Calculated properties

According to Stillinger-Weber (force field), 4H-zinc monosulfide in P63mc (P63mc configuration 1 prior to optimization) has a volume of 19.7 Å³ per atom. Measurements on ZnS (P63mc) find a volume of 19.81 Å³/atom (4-layer polytype, diffraction).
At the PET-OMat-S+D3(BJ) (machine-learned potential) level, tetragonal YOCl in P4/nmm (+4.5% biaxial strain in the (110) plane) shows a volume of 17.7 Å³ per atom. As measured, unstrained YOCl (P4/nmm) has a volume of 16.75 Å³/atom (diffraction).
According to SevenNet-0 (machine-learned potential), ilmenite-type lithium metatantalate in R-3 has a volume of 11.5 Å³ per atom. In the lab, LiTaO3 (R3c) shows a volume of 10.57 Å³/atom (293 K, diffraction).
At the PBE+D3(BJ) level, body-centered cubic elemental magnesium shows a volume of 21.6 Å³ per atom. Experiment gives Mg (P63/mmc) a volume of 23.24 Å³/atom (diffraction).
At the PET-MAD-S 1.6+D3(BJ) (machine-learned potential) level, rhombohedral PbSiAs2 in R3m (at 3 gigapascals) shows a volume of 26.5 Å³ per atom.
According to DFT (PBE), orthorhombic CaZn2S2Te in Imm2 has a volume of 26.6 Å³ per atom.
According to CHGNet 0.3.0 (machine-learned potential), rhombohedral CuCrAsI in R3m (+1% equibiaxial strain in (0001)) has a volume of 24.8 Å³ per atom.
According to DFT (PBE), cubic cobalt metal in Fd-3m has a volume of 11.5 Å³ per atom. When Co (Fm-3m) is measured, the volume is 11.13 Å³/atom (diffraction).
According to r2SCAN meta-GGA, SnGe in F-43m has a volume of 28.8 Å³ per atom.
At the DFT (PBEsol) level, TiW3C2N2 in P3m1 (-0.8% uniaxial strain along [1-100]) shows a volume of 10.0 Å³ per atom.
At the MACE-MPA-0 (machine-learned potential) level, hexagonal Sc2MoN2O2 in P-6m2 shows a volume of 12.6 Å³ per atom.
At the DFT (PBEsol) level, trigonal Zr10Sn7 in P-31m shows a volume of 22.0 Å³ per atom.
At the MACE-MPA-0 (machine-learned potential) level, trigonal WCoCu in P3112 shows a volume of 12.8 Å³ per atom.
According to DFT (PBEsol), C14 ScFe2 has a volume of 13.4 Å³ per atom. When ScFe2 (Fd-3m) is measured, the volume is 14.53 Å³/atom (diffraction).
At the SevenNet-l3i5 (machine-learned potential) level, tetragonal scandium orthotantalate in P-4m2 shows a volume of 10.8 Å³ per atom.
At the GFN1-xTB (tight binding) level, orthorhombic Ti3SiO4 in Imm2 shows a volume of 9.3 Å³ per atom.